Calculated properties

compound  symmetry  case  lab value  theory  remark  result
Al4Sb3As  P-43m  -  -  DFT-PBEsol  -  crystal density 4.117 g cm⁻³; average nearest-neighbor distance ⟨d_NN⟩ 2.567 Å; cell parameter a 6.046 Å; mean interatomic distance between arsenic and its 4 nearest neighbouring atoms 2.514 Å; mean interatomic distance between antimony and its 4 nearest neighbouring atoms 2.655 Å
Al3B5N8  Cm  neutral B vacancy (site 4 of 5), 32-atom cell  -  DFT-PBEsol  -  total magnetic moment per cell 1.063 μB; largest on-site spin moment 0.190 μB
IrCoAl4  P4/mmm  neutral missing Al atom, cell size N_atoms = 24  -  DFT (LDA)  -  density of states within about 0.4 eV of the Fermi energy 0.373 states/eV per atom
(11-20) Ga5PAs4 surface  R3m  7.9 Å thin film  -  DFT-PBEsol  -  average nearest-neighbor distance ⟨d_NN⟩ 2.406 Å; vertical distance between the film's topmost and bottommost nuclei 6.582 Å; min. internuclear distance 2.324 Å
L10 FeNi  P4/mmm  (110) surface, 8.7 Å film  -  DFT (LDA)  -  work function 5.0 eV
InGaAl2Sb4  P222  Cd substituting for Al (6-fold site), 1 in 8  -  DFT-PBEsol  -  energy of substitution -0.1 eV
(11-20) In2GaAl2As5 surface  R3m  6.2 Å thin film  -  MACE-MPA-0 (machine-learned potential)  -  surface energy per unit area 0.5 J m⁻²
CaB6 (calcium hexaboride)  Pm-3m  (110) surface plane, 5.8 Å thin film  CaB6 (Pm-3m): work function = 2.86 eV (Richardson constant 2.6 A/cm2K2)  DFT (r2SCAN)  doubtful  work function 5.1 eV
K2Pb2Si2O7  P-3  -  a = 5.63, c = 7.59 Å (powder, X-ray diffraction)  DFT-PBE  -  cell parameter a 5.739 Å; unit cell dimension c 7.842 Å
Ga3AlAs4  P3m1  neutral Al-on-Ga antisite (site 2 of 3), 32-atom cell, from the pure elements  -  DFT (r2SCAN)  doubtful: it includes the strain energy of another functional's geometry  formation enthalpy -0.4 eV
TaW2ZrS8  Pmm2  -  -  r2SCAN+D3(BJ)  -  heat of formation -1.1 eV per atom
PtTe2  P-3m1  neutral Te interstitial, 27-atom cell  -  DFT (LDA)  -  density of states within about 0.4 eV of the Fermi energy 0.461 states/eV per atom